Calculated properties

When the (10-10) surface of Rb2LiCrI6 (P-3m1) (13.6 Å film) is calculated with HISS, the total magnetic moment per atom is 0.3 μB per atom. When the (001) surface of VIr2Al8 (Immm) (16.6 Å film) is calculated with HISS+SOC, the vacuum work function is 4.7 eV. When BaCa3Zn4Sn4 (C2/m) is calculated with PET-OMat-S (machine-learned potential), the formation energy is -0.5 eV atom⁻¹. We ran r2SCAN+D3(BJ)-ATM on intermetallic Ti5TaIn4 (P4/mmm, No. 123) and found that its density of states N(E) averaged over approximately E_F ± 0.2 eV is 0.838 states/eV per atom. When a Br dopant on an O site (3-fold site) in M-yttrium orthotantalate (on 1 of 16 sublattice sites) is calculated with HSE06, the calculated widest gap in the density of states around E_F is 3.254 eV, the calculated HOMO-LUMO gap is 1.383 eV and the total spin moment per cell is 1 μB. In the lab, undoped YTaO4 (C2/c) shows an optical gap of 5.0 eV (single crystal, absorption edge from Tauc plots of polarized transmittance). When the barium bismuth iodide Ba4BiI5 (Immm, No. 71) is calculated with HSE06, the calculated widest gap in the density of states around E_F is 1.887 eV and the calculated HOMO-LUMO gap is 1.887 eV. We ran HSE06 on a S dopant on a P site in rubidium potassium gold phosphide RbKAuP (Ama2, No. 40) (on 1 of 8 sublattice sites) (remark: doubtful: it includes the strain energy of another functional's geometry) and found that its substitution energy is 0.1 eV. When intermetallic TaW3Mo4 (P2/m, No. 10) is calculated with r2SCAN, the incompressibility is 281 GPa. When neutral interstitial Pt in zirconium platinum arsenide ZrPt5As (P4/mmm, No. 123) (28 atoms per supercell, pure elements as reference) is calculated with r2SCAN, the E_f is 2.4 eV. We ran LDA+U+SOC on a neutral Gd vacancy defect in intermetallic GdFe2 (Fd-3m, No. 227) (calculated in a cell of 24 atoms) and found that its density of states N(E) averaged over approximately E_F ± 0.4 eV is 1.294 states/eV per atom, its total spin moment per cell is 72.44 μB, its maximum local spin moment is 6.776 μB and its max. abs. orbital moment on a single atom is 0.044 μB. We ran HSE06 on intermetallic Mo2WPt6Cu3 (Cmmm, No. 65) (remark: doubtful: it includes the strain energy of another functional's geometry) and found that its energy relative to the composition-weighted average of WPt2Cu and MoPt2Cu in their P4/mmm forms is -2.197 meV atom⁻¹. When As substituting for P (3-fold site) in VNiP (P-62m) (1 in 9) is calculated with HSE06 (remark: doubtful: the cell isn't fully relaxed), the substitution energy is 1.1 eV. When the (100) surface of Ta2WB2 (P4/mbm) (15.2 Å film) is calculated with AM05 (remark: doubtful: it includes the strain energy of another functional's geometry), the specific surface energy is 4.2 J/m2. When the (10-10) facet of cesium strontium manganese bromide Cs2SrMnBr6 (P-3m1, No. 164) (film thickness 13.3 Å) is calculated with HSE06, the maximum local spin moment is 4.670 μB. When a neutral P-on-N antisite (site 1 of 2) in Al5N4P (I-4m2) (50-atom cell, from the pure elements) is calculated with r2SCAN, the E_f is 2.6 eV. We ran r2SCAN on a Si dopant on an O site in LiNbO3-type zinc tin trioxide (on 1 of 24 sublattice sites) and found that its calculated widest gap in the density of states around E_F is 1.144 eV and its calculated HOMO-LUMO gap is 0.455 eV. As measured, undoped ZnSnO3 (R3c) has a band gap of 3.4 eV. We ran HSE06 on Y2Ru2BSi2 (C2/m, No. 12) and found that its density of states N(E) averaged over approximately E_F ± 0.4 eV is 0.300 states/eV per atom. When ordered ZnS0.25Te0.75 (I-42m, No. 121) is calculated with PBEsol+D3 (remark: doubtful: it includes the strain energy of another functional's geometry), the formation energy is -0.3 eV atom⁻¹. We ran r2SCAN on an As dopant on a Si site in cubic barium silicide (on 1 of 16 sublattice sites) (remark: doubtful: the moment doesn't fit the electron count, so bands are partly filled on this k-mesh) and found that its total spin moment per cell is 0.778 μB and its maximum local spin moment is 0.060 μB. We ran r2SCAN on a (110) film of ScSbSe (≈11-Å-thick layer with the outermost Sc substituted by In, indices in the ordered crystal's lattice basis) and found that its vacuum work function is 3.7 eV. We ran r2SCAN on the (100) facet of uranium copper carbide UCuC2 (P4/nmm, No. 129) (film thickness 3.5 Å) and found that its density of states N(E) averaged over approximately E_F ± 0.2 eV is 0.723 states/eV per atom, its spin polarization near E_F is 54.46 % and its maximum local spin moment is 1.906 μB. When a sheet of tantalum molybdenum sulfide TaMo4S10 (Cm, No. 8) (thickness of 2 layers) is calculated with HSE06+D3(BJ), the vacuum work function is 6.1 eV. We ran r2SCAN+rVV10 on a neutral Pt vacancy (14-fold site) in Pt3NiAl4 (P4/mmm) (32-atom cell, from the pure elements) and found that its E_f is 1.2 eV. We ran r2SCAN on the (001) facet of intermetallic PtNi2 (I4_1/amd, No. 141) (film thickness 5.5 Å) and found that its calculated energy gap is 0.0 eV. We ran PBEsol on PtPdTeSe3 (Pc, No. 7) (remark: without LO-TO splitting) and found that its highest Γ-point phonon frequency is 245 cm⁻¹. We ran TM on a neutral N vacancy defect (site 2 of 6) in ordered In0.125Ga0.25Al0.625N (Pmm2, No. 25) (calculated in a cell of 32 atoms) (remark: doubtful) and found that its total spin moment per cell is 0.168 μB and its maximum local spin moment is 0.037 μB. When Y4CS3 (I4/mmm) is calculated with PBEsol, the atomic volume is 19 Å^3/atom. When intermetallic Ti3Mo2 (R-3m, No. 166) is calculated with PBEsol (remark: without LO-TO splitting), the highest Γ-point phonon frequency is 251 cm⁻¹. When the (100) surface of W8Ru (I4/mmm) (9.4 Å film) is calculated with HSE06 (remark: doubtful: it includes the strain energy of another functional's geometry), the specific surface energy is 4.4 J/m2. When a Si dopant on a Sb site in K2TlSbCl6 (R3, No. 146) (on 1 of 4 sublattice sites) is calculated with PBEsol, the calculated widest gap in the density of states around E_F is 0.967 eV and the calculated HOMO-LUMO gap is 0.000 eV. When the (110) facet of lanthanum cobalt nitride La6Co2N (C2/m, No. 12) (film thickness 7.5 Å) is calculated with r2SCAN, the specific surface energy is 0.6 J/m2. When a Pb dopant on a Sc site in AlB2-type scandium diboride (on 1 of 8 sublattice sites) is calculated with LDA, the density of states N(E) averaged over approximately E_F ± 0.4 eV is 0.319 states/eV per atom.